crystal; symmetry; system; theory; result; experiment
KPbSb; Pnma, orthorhombic; -; r2SCAN+rVV10; enthalpy of formation -0.40 eV per atom; -
ordered Mg0.8Cd0.2Se0.1S0.9(10-11) surface; P3m1, trigonal; -; r²SCAN; surface energy per unit area 0.66 J m⁻²; -
Li2VHO2; P-3m1, trigonal; -; HSE06; calculated bandgap energy 2.52 eV; -
LiSbO2; P2_1/c, monoclinic; -; HSE06; calculated bandgap energy 4.15 eV; -
MgNi2Sb; Fm-3m, cubic; -; a learned potential, at 300 K with vibrations, on a structure that the potential relaxed and DFT didn't; volume at 300 K from a machine-learned potential including vibrational effects 14.48 Å3/atom; volume 13.84 Å³/atom (diffraction)
BaV4O9; P2/c; -; r2SCAN+U; total magnetic moment per atom 0.00 μ_B/atom; -
tetragonal Nb4N3; -; -; r²SCAN; volume per atom 11.9 Å3/atom; -
Dy2Mn2BeB7; Pmc2_1, orthorhombic; -; r2SCAN, harmonic; "lowest optical phonon frequency ω_opt(Γ) in r2SCAN (< 0 if imaginary) 112 cm-1; r2SCAN maximum zone-center phonon frequency without the nonanalytic correction 883 cm-1; r2SCAN frequency of the softest cell-doubling mode (imaginary shown as negative) 68 cm-1; largest imaginary phonon frequency (r2SCAN, given as negative, 0 if none) 0 cm-1; highest r2SCAN phonon frequency 887 cm-1; avg. phonon freq. (DFT, r2SCAN) 464 cm-1"; -
Ba2TiNbO6; Fm-3m, cubic; -; r2SCAN+rVV10; ħω_p (largest principal component) 3.48 eV; -
InGeSiP; Cc; -; DD-RSH-CAM with spin-orbit coupling; calculated energy by which the lowest direct gap exceeds the band gap with the DD-RSH-CAM functional 0.00 eV; -
Zn3TeSe2; Cc; -; HSE06; calculated bandgap energy 2.27 eV; -
HfTiTa2Al3; P-6m2, hexagonal; -; r²SCAN; total magnetic moment per atom 0.00 μ_B/atom; -
L21 Fe2VAl; -; temperature: 300, mass of: Al, mass: 69.7; Boltzmann equation in PET-MAD, on a structure that the potential relaxed and DFT didn't, with Al's mass set to 69.7; "average κL at 300 K (MLIP, BTE, one element's mass modified) 58.96 W/m·K; maximum directional κ_lat at T = 300 K from the phonon BTE with an ML potential and an artificial mass for one element 58.96 W/m·K; Boltzmann-transport lattice thermal conductivity κl along the poorest-conducting direction at 300 K from a machine-learned force field after mass substitution on one element 58.96 W/m·K; ratio of maximum to minimum directional lattice thermal conductivity at 300 K from the Boltzmann transport equation with a machine learning potential and a modified atomic mass for one element 1.00; isotopically pure κ_lat at 300 K (orientational average, phonon BTE, machine-learned force field, mass substitution on one element) 63.09 W/m·K; mean frequency-normalised phonon broadening at 300 K from Boltzmann transport using an ML force field with one element's atomic mass artificially changed 0.20 %"; -
DyBiO2Cl2; Pmma, orthorhombic; -; HSE06; "crystallographic density Dx 6.96 g cm⁻³; ΔE vs. competing phases 20 meV/atom"; -
In2GaAsS3; P3m1, trigonal; -; HSE06+D3; total magnetic moment per atom 0.00 μ_B/atom; -
gallium(III) nitride; P4_2/mnm, tetragonal; -; r²SCAN; enthalpy of formation -0.60 eV per atom; GaN (P63mc): formation enthalpy -0.67 eV per atom (a quantity whose measured values have been debated)